Calculated properties

When AlBa2O6Ta (R-3m) is calculated with r2SCAN, the net spin moment is 0.00 μ_B/atom.
We ran r2SCAN on LuNiSn (Pnma) and found that its net spin moment is 0.00 μ_B/atom.
We ran r2SCAN on B37N35 (Cm) and found that its net spin moment is 0.00 μ_B/atom.
We ran HSE06 on MoO33Ta12 (C2) and found that its net spin moment is 0.00 μ_B/atom.
When Cs5AuSe2 (I4/mcm) is calculated with r2SCAN+rVV10, the net spin moment is 0.00 μ_B/atom.
When Cu2IrRh (P4mm) is calculated with r2SCAN, the net spin moment is 0.00 μ_B/atom.
When AuKO4Y2 (P-3m1) is calculated with HSEsol, the net spin moment is 0.00 μ_B/atom.
When KMnSe2 (I-4m2) is calculated with r2SCAN, the net spin moment is 1.00 μ_B/atom.
When BIr12Zn12 (Cm) is calculated with r2SCAN, the net spin moment is 0.00 μ_B/atom.
We ran r2SCAN+rVV10 on CaLu2ZrSeS5 (P1) and found that its net spin moment is 0.00 μ_B/atom.
When InMg2O6Ta (R3) is calculated with PBEsol, the net spin moment is 0.00 μ_B/atom.
When Ac4O12Ti3 (R-3) is calculated with r2SCAN, the net spin moment is 0.00 μ_B/atom.
We ran r2SCAN on Ca2HfO6Ti (R3) and found that its net spin moment is 0.00 μ_B/atom.
When RuRh (P-3m1) is calculated with r2SCAN, the net spin moment is 0.00 μ_B/atom.
We ran r2SCAN on AcLaN12Y10 (P4mm) and found that its net spin moment is 0.00 μ_B/atom.
When Bi2Os2Ti3 (I4/mmm) is calculated with r2SCAN, the net spin moment is 0.00 μ_B/atom.
Measurements on BaRuO3 (3C cubic perovskite, Pm-3m) find a saturation moment per atom of 0.16 μB. When BaRuO3 (P21/m) is calculated with r2SCAN, the net spin moment is 0.00 μ_B/atom.
When BaS32Sc31 (P4mm) is calculated with r2SCAN, the net spin moment is 0.00 μ_B/atom.
We ran r2SCAN+rVV10 on Be2SeTe (Pmc2_1) and found that its net spin moment is 0.00 μ_B/atom.
When MnRhSb (C1_b half-Heusler, F-43m) is measured, the saturation moment per atom is 1.21 μB. We ran r2SCAN on MnRhSb (P4/nmm) (remark: the magnetic order is undecided) and found that its net spin moment is 0.00 μ_B/atom.
We ran r2SCAN on N4O2Zr9 (P-3c1) and found that its net spin moment is 0.00 μ_B/atom.
When Mg17O32V6 (R-3m) is calculated with HSE06, the net spin moment is 0.00 μ_B/atom.
We ran r2SCAN on N7Sn8Ti13 (R3m) (remark: the magnetic order is undecided) and found that its net spin moment is 0.01 μ_B/atom.
When BaCu2P4 (Fddd) is calculated with r2SCAN, the net spin moment is 0.00 μ_B/atom.